First-principles data

Task: estimate the PBE result for gold (Au) (external pressure of 4.5 GPa).
Answer: density of states within about 0.2 eV of the Fermi energy 0.289 states/eV per atom and average band velocity magnitude at E_F 13.22 10⁵ m/s

Q: What does r²SCAN give for WTaGe₄ in P4/mmm?
A: The C33 is 380.5 GPa, the C44 is 172.9 GPa, the free-carrier plasma energy averaged over all directions is 4.062 eV, the ab-plane unscreened plasma frequency is 4.602 eV, the ω_p ∥ c is 2.670 eV and the mean ρ_0 × λ over crystal directions is 20.16 10⁻¹⁶ Ω m².

Task: estimate the LDA result for rhombohedral sodium azide.
Answer: min. optical phonon freq. at Γ (imag. as negative) 140.7 cm⁻¹

Q: What does r²SCAN give for AlBPSb in P3m1 (external pressure of 3 GPa)?
A: The mean atomic volume is 18.9 Å3/atom.

Q: What does PBE give for In₂Au in Fm3̄m (uniaxially strained by +1% along [110])?
A: The density of states within about 0.2 eV of the Fermi energy is 0.348 states/eV per atom, the average band velocity magnitude at E_F is 11.39 10⁵ m/s, the energy relative to the unstrained structure is 0.308 meV atom⁻¹ and the uniaxial tensile stress (negative in compression) is 0.438 GPa.

Task: estimate the MACE-MPA-0 (machine-learned potential) result for HfSiC₂ in R3m (+2.4% biaxial strain in (0001), no Poisson relaxation).
Answer: energy relative to the unstrained structure 13.43 meV atom⁻¹ and mean in-plane normal stress in the tension-positive convention 6.135 GPa

Q: What does WC give for Si₂N in P4₂/mnm?
A: The density of states within about 0.2 eV of the Fermi energy is 0.255 states/eV per atom.

Task: estimate the PBEsol result for perovskite KMgF3 in Pm-3m.
Answer: mean atomic volume 12.7 Å3/atom
In the lab, it shows a volume of 12.67 Å³/atom (diffraction).